Computed values

DFT-r2SCAN gives Hf$_4$GaC$_2$ [R$\bar{3}$m] a modulus of rigidity of 100 GPa and a Young's modulus (Y) of 244 GPa.
DFT-r2SCAN gives a dilute In solute in Nb5B6 [Cmmm] an In solution enthalpy of 3.01 eV, a solution energy of In referenced to its chemical potential at saturation of 3.01 eV and a misfit volume of In of 2.8 Å3.
DFT-r2SCAN gives rock-salt ZrC [Fm$\bar{3}$m] a mean specific surface energy of the Wulff polyhedron of 1.713 J/m^2, an area fraction of the dominant facet family in the Wulff shape of 100 %, a flatness of the equilibrium crystal habit of 1, a Wulff shape elongation of 1, an equilibrium crystal shape (ECS) sphericity Ψ of 0.81 and an E$_f$ of a 5 nm nanoparticle of -0.794 eV atom⁻¹. Experimentally, it has a mean surface energy of 0.9 J/m².
DFT-r2SCAN predicts that NaAg$_{23}$S$_8$F$_8$ [P1] has a bulk modulus B$_0$ of 49 GPa.
r²SCAN+rVV10 gives Rb$_3$BiSe$_3$ [P2$_1$3] a cell volume per atom of 37 Å3/atom.
DFT-r2SCAN predicts that La$_2$CuAl [P2$_1$/m] has a cell volume per atom of 27 Å3/atom.
DFT-r2SCAN gives Ta$_3$V$_3$C [Fd$\bar{3}$m] a formation enthalpy of -0.3 eV atom⁻¹.
DFT-r2SCAN gives a (101) slab of GdAl$_4$ [Imma] a surface energy of 1.3 J/m^2.
an estimate of Ce³⁺'s light (r²SCAN+U ΔSCF and a learned potential's force constants, scaled to measurement) predicts that dolomite-type SrSn(BO$_3$)$_2$ has an estimated Ce³⁺ 5d→4f emission energy of 3.81 eV.
DFT-HSE06 predicts that Tb$_3$NS$_3$ [Pnma] (remark: 4f levels left out) has a calculated band-gap energy of 2.2 eV.
r²SCAN+U, scaled to measurement predicts that CaAl2O4 [P21] has an E$_{em}$(Mn²⁺) from r²SCAN+U of 2.29 eV.
r²SCAN+U gives beta-LiVO(AsO$_4$) a modulus of rigidity of 49 GPa and a Young's modulus (Y) of 126 GPa.
DFT-HSE06 gives Mn$_3$(BO$_3$)$_2$ [Pnnm] a magnetic moment per atom of 0.0 μB/atom.
the study of a defect (r²SCAN, against HSE06's band edges) predicts that Ga in an interstitial position in Mg$_2$GeO$_4$ [Fd$\bar{3}$m] has a defect formation energy E$_f$ (E$_F$ at midgap, most favorable chemical potentials) of 4.09 eV and a midgap interstitial formation energy E$_{form}$ relative to the elemental phase of 3.25 eV.
r²SCAN with the RPA's correction gives a neutral vacant O site in CaHgO$_2$ [R$\bar{3}$m] a RPA-corrected E$_f$(V_O) of 2.74 eV.
DFT-r2SCAN gives a (10$\bar{1}$4) slab of GdZnGe [P6$_3$/mmc] a work function φ of 3.9 eV.